niobium (Nb) in #229 | DFT (r2SCAN) | average DOS within approximately ±0.2 eV of the Fermi level 1.470 states/eV per atom | avg. Fermi velocity vF 5.742 10⁵ m/s | Hill shear modulus 20.82 GPa | Young's modulus E in the Hill approximation 60.11 GPa | single-crystal elastic constant C11 246.5 GPa | single-crystal elastic constant C12 142.7 GPa [experiment: shear modulus = 38 GPa (bcc), Young's modulus = 110 GPa (polycrystal, 293 K, cast niobium), C11 = 246 GPa (single crystal, 300 K), C12 = 139 GPa (bcc, single crystal)]
L10 FeNi in #123, -1% (001) biaxial strain | DFT (PBEsol) | atomic volume 11 Å³ per atom [experiment: unstrained FeNi (P4/mmm): volume = 11.49 Å³/atom (diffraction)]
AgPdEuAs2 in #129 | DFT (PBE) | heat of formation -0.7 eV per atom
ZrWS3Se in #156, -2.4% (0001) biaxial strain | r2SCAN+D3(BJ) | strain perpendicular to the (0001) plane 0.825 %
PbCd3S3Se in #156 | DFT (PBE) | electron effective mass m* 0.26 m_0
ZnCu2GeTe4 in #121, -1% (100) biaxial strain | PET-OMat-S (machine-learned potential) | atomic volume 28 Å³ per atom
Cu2TaYSi4 in #99, +0.8% (110) biaxial strain | DFT (PBEsol) | strain perpendicular to the (110) plane -0.440 %
GeBiGa3Te7 in #156 | r2SCAN+rVV10 (remark: doubtful: it includes the strain energy of another functional's geometry) | heat of formation -0.2 eV per atom
AlIn2YO6 in #146 | AM05 | atomic volume 12 Å³ per atom
TaK2SbO6 in #123 | SevenNet-l3i5 (machine-learned potential) | lowest zone-centre optic mode frequency (negative when imaginary) 20.54 cm^-1
ZnMg2O3 in #164, +1.6% [1-100] uniaxial strain | DFT-LDA (remark: doubtful) | harmonic mean of the directional hole effective masses 1.157 m_0
InAlPAs in #160 | DFT-LDA | atomic volume 24 Å³ per atom
Zr2MoC2N in #156 | DFT (PBEsol) | heat of formation -0.9 eV per atom
Ge8SSe3Te4 in #6 | DFT-LDA | electron effective mass m* 0.22 m_0
PdNi3GeSi in Pmma | DFT (PBEsol) | average DOS within approximately ±0.4 eV of the Fermi level 0.580 states/eV per atom
FeCoB in #46 | PET-OMat-S (machine-learned potential) (remark: without LO-TO splitting) | highest Γ-point phonon frequency 532 cm^-1
PbTiSr2O6 in #225 | DFT-LDA | harmonic mean of the directional hole effective masses 1.202 m_0
indium (In) in #225 | DFT (PBE) | single-crystal elastic constant C44 8.21 GPa | Poisson's ratio (Voigt–Reuss–Hill average) 0.458 [experiment: In (tetragonal): Poisson's ratio = 0.45 (polycrystal, derived from measured elastic moduli)]
rock salt scandium nitride | DFT (r2SCAN) (remark: without LO-TO splitting) | highest Γ-point phonon frequency 306 cm^-1 [experiment: ScN (Fm-3m): highest zone-centre phonon = 340.7 cm⁻¹ (film, spectroscopic ellipsometry)]
Cr2Nb2CN in #99, -1.5% [100] uniaxial strain | DFT (r2SCAN) | average DOS within approximately ±0.2 eV of the Fermi level 0.388 states/eV per atom | strain-induced change in total energy 3.624 meV atom⁻¹ | σ_uniaxial (tensile > 0) -7.023 GPa
Mn3CaLi2O8 in #166 | DFT (r2SCAN) | maximum spin magnetic moment on a single atom 2.544 μ_B
AlGaO3 in #148, +1.6% (0001) biaxial strain | PET-MAD-S 1.6+D3(BJ) (machine-learned potential) | atomic volume 9 Å³ per atom
lithium hexafluorozirconate (Li2ZrF6) in #162, +1% biaxial strain parallel to (0001), zero out-of-plane strain | DFT (PBEsol) (remark: doubtful) | harmonic mean of the directional hole effective masses 2.167 m_0
millerite (nickel(II) sulfide) in #160, +2% (0001) biaxial strain | DFT (PBE) | average DOS within approximately ±0.2 eV of the Fermi level 0.491 states/eV per atom